Simulation summary

Calculations on the V$_{\mathrm{O}}$ (q = 0) defect (site 1 of 2) in Ba1 O3 Sn1 (Cmmm, #65) (-1.2% biaxial (110) strain, 30-atom supercell, elemental reference states) with MACE-MPA-0 (machine-learned potential) yield an E$_{form}$ of 4.00 eV. With HSE06@PBE, we obtain for N2 Si1 Zn1 (11-20) (P3m1, #156) (d$_{slab}$ = 9.1 Å) a calculated E$_g$^dir of 2.533 eV. With DFT (LDA), we obtain for Sn substituting for Ge in Ti3C2Ge (P63/mmc) (25% Sn) a near-Fermi-level density of states (DOS, window half-width ≈ 0.4 eV) of 0.311 states/eV per atom. Calculations on trigonal K$_2$GeF$_6$ with PET-MAD-S 1.6+D3(BJ) (machine-learned potential) yield a formation energy of -3.06 eV/atom. When it is measured, the formation enthalpy is -2603 kJ/mol (at 298 K, by solution calorimetry). With HSE06@PBE, we obtain for ordered InSe$_{0.5}$S$_{0.5}$ (100) (Pmn2$_1$, #31) (d$_{slab}$ = 8.2 Å) an electron affinity (EA) of 4.25 eV. Calculations on Co1 Pd1 Si2 (001) (P2$_1$, #4) (d$_{slab}$ = 9.2 Å) with DFT (LDA) yield a work function Φ of 4.91 eV. With DFT-PBE, we obtain for a thin (100)-oriented layer of Ge1 Si1 W1 (about 8 Å thick, with vanadium in place of the outermost germanium) a near-Fermi-level density of states (DOS, window half-width ≈ 0.2 eV) of 0.679 states/eV per atom, a spin polarisation of the electronic states near the Fermi level of 21.78 % and a highest spin moment of any atom of 0.991 μ_B. Calculations on WC-type TaN (11-20) (d$_{slab}$ = 5.9 Å) with PW91 yield a work function Φ of 3.98 eV. In experiments on TaN (phase not stated), the work function is 4.3 eV (film, approximate, gate metal). Calculations on the Mn$_{\mathrm{V}}$ defect in Si3 Ti3 V2 (P6$_3$/mcm, #193) (1 out of 8) with MS2 yield a near-Fermi-level density of states (DOS, window half-width ≈ 0.4 eV) of 0.615 states/eV per atom. Calculations on Cr2 O6 V1 (001) (P4$_2$/mnm, #136) (d$_{slab}$ = 8.6 Å) with DFT-PBEsol yield a mean nearest-neighbour distance of 1.793 Å, a film thickness t from the outermost nuclear positions of 7.145 Å and a shortest interatomic distance d$_{min}$ of 1.770 Å. With DFT-PBE, we obtain for Au1 Ir1 Ni2 (110) (Pmmm, #47) (d$_{slab}$ = 8.7 Å) a near-Fermi-level density of states (DOS, window half-width ≈ 0.2 eV) of 1.475 states/eV per atom, a spin polarisation of the electronic states near the Fermi level of -22.56 % and a highest spin moment of any atom of 0.495 μ_B. With DFT-PBE, we obtain for a thin (010)-oriented layer of Co1 Fe1 (~10 Å thick ({110} of the parent cubic lattice)) a work function Φ of 4.78 eV. Calculations on the B$_{\mathrm{Si}}$ defect (site 1 of 3) in ordered Sn$_{0.125}$Si$_{0.375}$Ge$_{0.5}$ (Cm, #8) (1 out of 12) with DFT-r2SCAN yield a near-Fermi-level density of states (DOS, window half-width ≈ 0.4 eV) of 0.100 states/eV per atom. Calculations on Mg2 Si1 (110) (Fm-3m, #225) (d$_{slab}$ = 9.0 Å) with WC yield a calculated band gap of 0.47 eV. In the lab, bulk Mg2 Si1 (cubic, Fm-3m) shows a band gap of 0.77 eV. Calculations on Nb substituting for Ta in C15 TaCo2 (Fd-3m) (1 in 8) with rSCAN yield a near-Fermi-level density of states (DOS, window half-width ≈ 0.4 eV) of 1.000 states/eV per atom, a spin polarisation of the electronic states near the Fermi level of 0.69 % and a highest spin moment of any atom of 1.413 μ_B. With DFT-PBEsol, we obtain for Ag3 Ga2 Li3 (P-6m2, #187) a near-Fermi-level density of states (DOS, window half-width ≈ 0.4 eV) of 0.343 states/eV per atom.